DFT results

According to GGA-PBE, CaSb2Zn2 (No. 164) has an atomic volume of 26.0 Å³ per atom. Experiment gives CaSb2Zn2 (P-3m1) a volume of 25.50 Å³/atom (diffraction). According to PBE0, ScLaBiFeO6 (R3) (+1.5% uniaxial strain along [0001]) (remark: not the ground state) has a magnetic moment of 0.50 μ_B/atom.